Calculated properties

compound, space group, system, lab value, method, remark, result
SiO2, Pccn, +2% biaxial strain in the (100) plane, -, DFT (PBEsol), -, hole effective mass (harmonic mean over directions) 2.565 mₑ; strain energy 6.435 meV/atom; ⟨σ_∥⟩ (tension positive) 3.853 GPa
B₂NP, P3̄m1, -, -, GFN1-xTB (tight binding), -, atomic volume 10.3 Å³ per atom
RbSnBr₃ (rubidium tin bromide), Pm3̄m, -, -, PET-OMat-S (machine-learned potential), -, heat of formation -1.31 eV per atom
S₅SeSn₆, P3̄m1, -, -, DFT-LDA, -, arithmetic mean of the Voigt and Reuss shear moduli 36.69 GPa; Young's modulus (Voigt–Reuss–Hill average) 92.37 GPa; elastic stiffness coefficient c11 111.2 GPa; elastic stiffness coefficient c12 32.02 GPa; elastic stiffness coefficient c13 48.78 GPa; elastic stiffness coefficient c33 92.72 GPa
zinc-blende ZnS, F-43m, +1% biaxial strain in the (111) plane, "unstrained ZnS (zincblende, F-43m): band gap 3.8 eV (direct)", GW (G₀W₀@PBE), -, theoretical energy band gap 3.13 eV
LiMoOS, R3m, at 15 GPa, -, DFT (PBEsol), -, lattice parameter a 2.886 Å; c 17.48 Å; crystal density 5.964 g/cm3; ⟨d_NN⟩ 2.084 Å; d_min(O–first shell) 1.910 Å; longest center-to-vertex distance in the O coordination polyhedron 2.177 Å
PbSnGe2, R3m, -, -, WC, -, density of electronic states g(E) within roughly 0.2 eV on either side of the Fermi level 0.137 states/eV per atom
Sc₃GaP₄ (scandium gallium phosphide), Cm, -, -, DFT (PBEsol), -, θ_D from elastic constants 194.6 K
intermetallic MnFe₅Ni₆, P4/mmm, keeping the MnPt₅Ni₆ lattice, -, DFT (PBEsol), -, ⟨d_NN⟩ 2.580 Å; average distance from the Fe site to its 12 nearest neighbors 2.612 Å
YIn5N6, P-3m1, -, -, PET-OMat-S+D3(BJ) (machine-learned potential), -, heat of formation -0.23 eV per atom
ordered MgSn₀.₅Si₀.₅N₂, Ama2, -, -, DFT-LDA, -, hole effective mass (harmonic mean over directions) 1.122 mₑ; energy relative to the I4̄ ordering 71.44 meV/atom
ordered PbSe₀.₅Te₀.₅, Pm, biaxially strained by +3% in the (010) plane, -, DFT (PBE), doubtful, strain energy 9.180 meV/atom
HIV, P6₃/mmc, at 6 GPa, -, AM05, -, density of electronic states g(E) within roughly 0.2 eV on either side of the Fermi level 1.057 states/eV per atom; near-E_F spin polarization 100 %; maximum local spin moment 2.674 μB
In₂AlN₃ (indium aluminum nitride), Cmc2₁, -, -, revPBE+D3(BJ), -, effective mass of electrons 0.14 mₑ
Bi2Sb2S3Te3, Cm, -, -, DFT (PBEsol), -, heat of formation -0.19 eV per atom
HfTiOs2As2, Amm2, +0.5% biaxial strain in the (100) plane, -, DFT-LDA, -, atomic volume 15.3 Å³ per atom
intermetallic TiNbCo₆, P6̄m2, -, -, MACE-MPA-0 (machine-learned potential), -, atomic volume 12.1 Å³ per atom
GdCo₆Ge₆ (gadolinium cobalt germanide), Cmcm, -, -, PBE+U, -, atomic volume 13.7 Å³ per atom
GeSe, -, "nanosheet, strained +1.5% along both in-plane axes", -, DFT (PBE), without LO-TO splitting, top zone-centre optical mode 235 cm^-1
Ni2GaAs, Pmn21, +2% uniaxial strain along [010], -, DFT (PBE), -, longest center-to-vertex distance in the Ni coordination polyhedron 3.021 Å; strain averaged over the two transverse directions -0.815 %
Ca2GaSb, Amm2, -, -, DFT (PBEsol), -, lattice parameter a 4.187 Å; cell parameter along the b axis 4.577 Å; c 11.27 Å; crystal density 4.178 g/cm3; ⟨d_NN⟩ 2.954 Å
CMoSi, I4mm, -, -, PET-OMAD-S (machine-learned potential), -, atomic volume 11.6 Å³ per atom
WMo2N3, C2/m, +3% biaxial strain in the (001) plane, -, DFT (PBEsol), -, longest center-to-vertex distance in the W coordination polyhedron 2.182 Å; strain component in the direction normal to (001) -1.772 %
LaYAl₂O₆ (lanthanum yttrium aluminum oxide), I4̄2m, -1.5% strain applied along the [001] axis, -, DFT (PBEsol), -, "theoretical direct gap E_g,dir 3.736 eV"
Cr3MnTe4, P2/m, -, -, r2SCAN meta-GGA, doubtful: it includes the strain energy of another functional's geometry, heat of formation -0.33 eV per atom
BaSnHf₂O₆ (barium tin hafnium oxide), P4/mmm, -, -, DFT (PBEsol), -, "theoretical direct gap E_g,dir 2.929 eV"
Co2MnTi, Fm-3m, on the lattice of Co2MnGa, -, DFT (PBE), -, ⟨d_NN⟩ 2.475 Å; average distance from the Ti site to its 8 nearest neighbors 2.475 Å
TiS₂ (titanium sulfide), P3̄m1, biaxially strained by +2% in the (0001) plane, -, PBE+D3(BJ), doubtful, density of electronic states g(E) within roughly 0.2 eV on either side of the Fermi level 0.150 states/eV per atom
GaIn₂P₂Sb, P3m1, -, -, DFT (PBEsol), -, lattice parameter a 4.205 Å; c 20.71 Å; crystal density 5.060 g/cm3; ⟨d_NN⟩ 2.499 Å; d_min(P–first shell) 2.356 Å; longest center-to-vertex distance in the P coordination polyhedron 2.567 Å
MnPBr, Pca21, spins ferromagnetic, -, DFT (PBE), -, theoretical energy band gap 0.00 eV
cubic perovskite O₃SrTi, -, biaxially strained by -3.6% in the (110) plane, unstrained O3SrTi (Pm-3m): volume 11.91 Å³/atom (diffraction), DFT (PBE), -, atomic volume 11.6 Å³ per atom
ordered Ba₀.₅Ca₀.₅TiO₃, P4/mmm, "under uniaxial strain of +2% in the [001] direction, other dimensions fixed", -, rigid-ion Morse (force field), -, strain energy 3.615 meV/atom; uniaxial tensile stress (negative in compression) 4.603 GPa